crystal	space group	method	result	measured
Mn5AsTe4	R-3m	r2SCAN meta-GGA	net magnetic moment μ 0.40 μ_B/atom	-
tin selenide	P-3m1	r²SCAN+rVV10	calculated band gap 0.00 eV	SnSe (Pnma): band gap 0.88 eV (polycrystal, 95% dense, UV-Vis-NIR reflectance)
OsIrO4	Pmmm	r2SCAN meta-GGA	site magnetic moment (max.) 0.38 μ_B; spontaneous magnetization 0.00 T; unsigned degree of spin polarisation at E_F 0.0 %; FM stabilisation energy against the most favourable competing order -10 meV per magnetic atom	-
Pb2BO3I	P321	r2SCAN meta-GGA	net magnetic moment μ 0.00 μ_B/atom	-
Ni2KO3	R-3m	r²SCAN+rVV10	enthalpy of formation -1.31 eV per atom	-
CoCr2H5	I4mm	r2SCAN meta-GGA	enthalpy of formation 0.05 eV per atom	-
AlInZnTe4	I-4	HSE06 hybrid DFT	enthalpy of formation -0.56 eV per atom	-
Te8IBr	P1	r²SCAN+rVV10	net magnetic moment μ 0.00 μ_B/atom	-
GaLiGeSe4	I-4	r²SCAN+rVV10	enthalpy of formation -0.72 eV per atom	-
P2NH3I4	P1	HSE06 hybrid DFT	calculated band gap 1.88 eV	-
Os2CaO6	P-31m	r2SCAN meta-GGA	net magnetic moment μ 0.00 μ_B/atom	-
CuCaN	P42/mmc	the RPA on formation and cohesion (on PBEsol's orbitals)	RPA energy of formation ΔE_f -0.55 eV per atom; cohesive energy E_coh from ACFDT-RPA 3.73 eV per atom	-
β-strontium cyanamide	R-3m	G0W0 from r²SCAN	calculated smallest vertical QP gap minus fundamental QP gap (G₀W₀ without e–h interaction) 0.97 eV	-
CdNa2Ge	Cmcm	r2SCAN meta-GGA	net magnetic moment μ 0.00 μ_B/atom	-
cubic perovskite lead metagermanate	-	r2SCAN meta-GGA	enthalpy of formation -1.47 eV per atom	-
bismuth chloride	R-3	HSE06+D3	V/N 30.3 Å^3/atom	BiCl3 (Pna21): volume 27.58 Å³/atom (diffraction)
MoLi3NaO5	P-1	mBJ	calculated difference between the lowest direct gap and the fundamental band gap in mBJ 0.02 eV	-
RhCuTl2Br6	Fm-3m	r²SCAN+rVV10	enthalpy of formation -0.64 eV per atom	-
SnK2As2	Ibam	r²SCAN+rVV10	enthalpy of formation -0.53 eV per atom	-
PtRb2I5	P4/mmm	HSE06 hybrid DFT	calculated minimum vertical gap between the valence and conduction bands 0.97 eV	-
LaSbO3	P21/c	r²SCAN+rVV10	K_0 41 GPa	-
AuCuCs2Br6	P42/mnm	r²SCAN+rVV10	net magnetic moment μ 0.00 μ_B/atom	-
NiMnAs	Pnma	DFT (PBE)	V/N 13.3 Å^3/atom	-
PbBaSe2	R-3m	r²SCANh	V/N 33.0 Å^3/atom	-
Al4Pt15Np	P4/mmm	r2SCAN meta-GGA	V/N 15.3 Å^3/atom	-
CoMn4B2P	I4/mcm	r2SCAN meta-GGA	net magnetic moment μ 1.54 μ_B/atom	-
SnLa2Te3	Pccm	HSEsol	enthalpy of formation -1.48 eV per atom	-
CuMnBaAs2	I-4m2	r2SCAN meta-GGA	enthalpy of formation -0.80 eV per atom	-
actinium iodide	P63/m	r²SCAN+rVV10	net magnetic moment μ 0.00 μ_B/atom	-
NiCrO5As	C2/c	r²SCAN+U	V/N 11.5 Å^3/atom	-
Ni2Co3Lu	P6/mmm	r2SCAN meta-GGA	enthalpy of formation -0.17 eV per atom	-
ZrBrCl2	Pmmn	HSE06 hybrid DFT	calculated band gap 1.03 eV	-